{"compound": "Sc4Al2CN", "space_group": "P-3m1", "system": "on the lattice of Sc4Ga2CN", "method": "HSE", "calculated energy gap [eV]": 0.00}
{"compound": "Ag2In", "space_group": "R3m, rhombohedral", "method": "r²SCAN", "enthalpy of formation [eV per atom]": 0.03}
{"compound": "CsRbOsO4", "space_group": "I-4", "method": "HISS+SOC", "remark": "without LO-TO splitting", "highest Γ-point phonon frequency [cm⁻¹]": 953}
{"compound": "MgTiCuZn", "space_group": "F-43m, cubic", "system": "+3% biaxial strain in the (110) plane, other dimensions held", "method": "HSE", "lowest optical phonon frequency at Γ (imaginary shown as negative) [cm⁻¹]": 102.0}
{"compound": "MgCd2HgSSe3", "space_group": "Pm, monoclinic", "method": "BEEF-vdW", "lowest optical phonon frequency at Γ (imaginary shown as negative) [cm⁻¹]": 20.53}
{"compound": "TaNi2Al", "space_group": "Fm-3m, cubic", "system": "on the lattice of HfNi2Al", "method": "LAK", "density of states N(E) averaged over approximately E_F ± 0.2 eV [states/eV per atom]": 0.591, "average Fermi velocity [10⁵ m/s]": 3.573, "largest atomic spin magnetic moment [Bohr magnetons]": 0.000}
{"compound": "MgAg4Zn2Ga", "space_group": "P4/mmm", "method": "r²SCAN", "mean atomic volume [Å³ per atom]": 16.3}
{"compound": "Ti6BSb2", "space_group": "P-62m", "method": "HSE", "bulk modulus B_0 [GPa]": 139}
{"compound": "Ta2NbV2N5", "space_group": "P3m1, trigonal", "method": "GGA-PBEsol", "remark": "without LO-TO splitting", "highest Γ-point phonon frequency [cm⁻¹]": 646}
{"compound": "KIrSe2", "space_group": "R-3m, rhombohedral", "method": "HLE17", "harmonic mean of the directional hole effective masses [m0]": 1.078}
{"compound": "Ga2AlN3", "space_group": "I-4m2, tetragonal", "system": "at 5 GPa", "method": "GGA-PBEsol", "calculated energy gap [eV]": 2.58, "lab value": "Ga2AlN3 (alloy, P63mc): band gap = 4.09 eV (film, photoluminescence peak)"}
{"compound": "ordered Hg0.5Zn0.5Te", "space_group": "P-4m2, tetragonal", "system": "+1.5% biaxial strain in the (001) plane", "method": "PET-OMat-S (machine-learned potential)", "mean atomic volume [Å³ per atom]": 33.4}
{"compound": "AlGa2AsO7", "space_group": "Cm", "method": "GGA-PBEsol", "m_e* [m0]": 0.33}
{"compound": "L12 TiNi3", "method": "r²SCAN", "enthalpy of formation [eV per atom]": -0.45, "lab value": "TiNi3 (P63/mmc): formation enthalpy = -140.3 kJ/mol"}
{"compound": "RbKBaSrCl6", "space_group": "R3", "method": "GGA-PBEsol", "lowest optical phonon frequency at Γ (imaginary shown as negative) [cm⁻¹]": 56.29, "mean electronic dielectric constant ε_∞": 2.514, "polarization-averaged long-wavelength refractive index": 1.586, "birefringence (n_e − n_o)": -0.009}
{"compound": "Rh2NiCu4", "space_group": "I4/mmm, tetragonal", "method": "GGA-PBEsol", "magnetization M [μB per atom]": 0.07}
{"compound": "TeAsCl", "space_group": "P6_3mc, hexagonal", "system": "-2.4% uniaxial strain along [1-100]", "method": "PET-MAD-S 1.6+D3(BJ) (machine-learned potential)", "lowest optical phonon frequency at Γ (imaginary shown as negative) [cm⁻¹]": 26.41}
{"compound": "KZnSb", "space_group": "F-43m, cubic", "method": "mTASK", "remark": "doubtful: the gap is so narrow that the bands may be inverted", "m_e* [m0]": 0.02}
{"compound": "SrN3F", "space_group": "P2_1/m, monoclinic", "method": "PET-MAD-S 1.6+D3(BJ) (machine-learned potential)", "enthalpy of formation [eV per atom]": -1.48}
{"compound": "rutile GeO2", "system": "+2.25% shear strain between [001] and [110]", "method": "r²SCAN", "remark": "without LO-TO splitting", "highest Γ-point phonon frequency [cm⁻¹]": 856, "lab value": "unstrained GeO2 (rutile-type, P42/mnm): highest zone-centre phonon = 873 cm⁻¹ (300 K, micro-Raman spectroscopy)"}
{"compound": "Cs2AlF5", "space_group": "P4/mmm", "method": "PET-MAD-S 1.6+D3(BJ) (machine-learned potential)", "mean atomic volume [Å³ per atom]": 20.4, "lab value": "Cs2AlF5 (Pmn21): volume = 19.29 Å³/atom (295 K, diffraction)"}
{"compound": "Y2FeNi", "space_group": "P4/mmm, tetragonal", "method": "PET-OMat-S (machine-learned potential)", "Γ-point frequency of the computational cell's topmost phonon branch [cm⁻¹]": 195.5}
{"compound": "InGa3NAs3", "space_group": "Pm, monoclinic", "system": "+1% biaxial strain in the (010) plane", "method": "HSE", "mean atomic volume [Å³ per atom]": 21.0}
{"compound": "Ba2LaZrO6", "space_group": "C2/m, monoclinic", "system": "at 4 GPa", "method": "HSE", "mean atomic volume [Å³ per atom]": 16.2}
{"compound": "Pt3SeS5", "space_group": "R3", "method": "optB88-vdW", "enthalpy of formation [eV per atom]": -0.51}
{"compound": "V3Zn6AlGa2", "space_group": "C2/m, monoclinic", "method": "PET-OMat-S (machine-learned potential)", "modulus of rigidity (Hill average) [GPa]": 67.70, "E_VRH [GPa]": 169.4, "Γ-point frequency of the computational cell's topmost phonon branch [cm⁻¹]": 321.6, "mixing energy relative to VZn2Ga and VZn2Al in the P4/mmm structure [meV/atom]": 0.909, "Poisson's ratio from the Hill-averaged bulk and shear moduli": 0.251, "longitudinal wave speed c_L in a polycrystal [km/s]": 5.419}
{"compound": "β-AgAlO2", "system": "+4.5% uniaxial strain along [001], other dimensions held", "method": "GGA-PBEsol", "lowest optical phonon frequency at Γ (imaginary shown as negative) [cm⁻¹]": 43.39}
{"compound": "ZrSn2S4Se2", "space_group": "P3m1, trigonal", "system": "-3% uniaxial strain along [11-20]", "method": "r²SCAN", "calculated energy gap [eV]": 0.61}
{"compound": "TaTi5C3N3", "space_group": "P4mm, tetragonal", "method": "r²SCAN", "density of states N(E) averaged over approximately E_F ± 0.4 eV [states/eV per atom]": 0.321}
{"compound": "BaYCuSe3", "space_group": "Cmcm, orthorhombic", "system": "-3% biaxial strain in the (001) plane", "method": "GGA-PBEsol", "remark": "doubtful", "mean electronic dielectric constant ε_∞": 8.268, "polarization-averaged long-wavelength refractive index": 2.875}
{"compound": "PdFe8", "space_group": "I4/mmm", "method": "r²SCAN", "enthalpy of formation [eV per atom]": -0.03}
{"compound": "InAl2NAs2", "space_group": "Imm2", "system": "-0.75% biaxial strain in the (100) plane", "method": "GGA-PBEsol", "remark": "without LO-TO splitting", "highest Γ-point phonon frequency [cm⁻¹]": 721}